Q: What does HSE06 give for In2TeSe (R3m)?
A: The atomic volume is 35.3 A^3/atom.

Q: What does r2SCAN+rVV10 give for Mg2RhGa (Fm-3m)?
A: The atomic volume is 15.8 A^3/atom.

Q: What does r2SCAN give for LaV3O9 (C222_1, orthorhombic)?
A: The atomic volume is 16.2 A^3/atom.

Task: estimate the PBEsol result for HfNb3Ge4Sb3Te (P4mm, tetragonal).
Answer: atomic volume 19.2 A^3/atom

Q: What does HSE06 give for Ti16Ge7WO48 (P222, orthorhombic)?
A: The atomic volume is 19.8 A^3/atom.

Q: What does r2SCAN+rVV10 give for TlF3·H2O (C2/m)?
A: The atomic volume is 10.7 A^3/atom.

Task: estimate the HSEsol result for NaBi7Cu7RuO8Se8 (Pm, monoclinic).
Answer: atomic volume 17.1 A^3/atom

Task: estimate the r2SCAN result for V2Cd2C (P-3m1, trigonal).
Answer: atomic volume 14.6 A^3/atom

Q: What does r2SCAN give for Li2Ag3Zn2AlF12 (I4_1/a, tetragonal)?
A: The atomic volume is 12.5 A^3/atom.

Task: estimate the r2SCAN result for NaCu2Mn2V3O12 (C2/c, monoclinic).
Answer: atomic volume 12.1 A^3/atom

Task: estimate the r2SCAN result for Mo2CS2 (Cmcm, orthorhombic) (spin polarization neglected).
Answer: atomic volume 16.0 A^3/atom

Task: estimate the r2SCAN result for pseudowollastonite-type strontium metagermanate.
Answer: atomic volume 16.0 A^3/atom
In experiments on it, the volume is 15.91 Å³/atom (293 K, diffraction).

Q: What does r2SCAN give for manganic oxide (R-3, rhombohedral)?
A: The atomic volume is 10.1 A^3/atom.
Experiment gives Mn2O3 (Ia-3) a volume of 10.43 Å³/atom (diffraction).

Q: What does r2SCAN+rVV10 give for Ag15In8Ga8MoTe16Se16 (P2, monoclinic)?
A: The atomic volume is 28.8 A^3/atom.

Task: estimate the r2SCAN result for MgNb2O4 (Pm, monoclinic).
Answer: atomic volume 11.2 A^3/atom

Q: What does r2SCANh give for spinel trigermanium tetranitride?
A: The atomic volume is 9.8 A^3/atom.

Task: estimate the r2SCAN result for TcSn16Ge8Si7 (P-4, tetragonal).
Answer: atomic volume 28.2 A^3/atom

Q: What does r2SCAN+rVV10 give for Ba2SnTe4 (P21)?
A: The atomic volume is 39.9 A^3/atom.

Task: estimate the r2SCAN result for Mn2FeRh4Sb (P4/mmm, tetragonal).
Answer: atomic volume 14.6 A^3/atom

Task: estimate the HSE06+D3 result for AgIn3P2Se2 (P-4m2, tetragonal).
Answer: atomic volume 25.8 A^3/atom

Task: estimate the r2SCAN result for ReOsAlSi2 (I4mm, tetragonal).
Answer: atomic volume 13.2 A^3/atom

Task: estimate the r2SCAN result for Ba2MgTe3 (Pnma).
Answer: atomic volume 38.0 A^3/atom

Q: What does r2SCAN+rVV10 give for LiTlBa2Te3 (Cmce, orthorhombic)?
A: The atomic volume is 36.9 A^3/atom.

Q: What does r2SCAN give for Ni2RuWRe2O12 (Cmmm, orthorhombic)?
A: The atomic volume is 10.7 A^3/atom.